compound; symmetry; case; method; remark; result; measured
CdMgO4Zn2(0 1 0); Amm2, #38; film 12.0 angstroms in thickness; PET-MAD-S 1.6 (machine-learned potential); -; γ_surf 2.7 J/m^2; -
ordered TiGa0.25Al0.75; Cmmm, #65; neutral vacant Al site (next to 2 Al, 2 Ga and 8 Ti), 32-atom supercell; rSCAN; -; electronic DOS in a window of about ±0.4 eV centered on the Fermi energy 0.793 states/eV per atom; -
C2SiTa; P3m1, #156; substitutional As impurity at the C site (site 4 of 6), 1 in every 18 substituted; PBE; -; "a 3.248 Å; unit-cell edge length c 16.80 Å; average of the 4 shortest interatomic distances from the doping site 2.426 Å; change in average atomic volume 2.804 %"; -
HfO8Si2Sn; I-4m2, #119; -; LAK; -; theoretical E_gap 4.0 eV; -
Al2NP; P3m1, #156; -; HSE06; -; theoretical smallest valence-to-conduction band gap at the same k-point 0.240 eV; -
ordered ZrSi0.5Ge0.5(1 0 0); Pmn2_1, #31; film 3.8 angstroms in thickness; PBE; doubtful: it includes the strain energy of another functional's geometry; γ_surf 1.7 J/m^2; -
TiW2; Fmmm; (100) surface, 7.8 Å film; r²SCAN; doubtful: it includes the strain energy of another functional's geometry; γ_surf 3.3 J/m^2; -
CSi4(1 0 0); I-4m2, #119; film 5.3 angstroms in thickness; LDA; doubtful: it includes the strain energy of another functional's geometry; γ_surf 1.5 J/m^2; -
K2Na2H4SeS3; Cm; -; PET-OMat-S+D3(BJ) (machine-learned potential); -; volume per atom 20 A^3/atom; -
4H-tin disulfide; -; -; HSE06@PBE; -; theoretical E_gap 1.9 eV; band gap 2.22 eV (4-layer polytype, optical absorption)
Al3As2In3P3Sb; Cm, #8; -; PBEsol; -; volume per atom 25 A^3/atom; -
In3SSe2; -; 2D sheet; r²SCAN; -; enthalpy of formation -0.7 eV atom⁻¹; -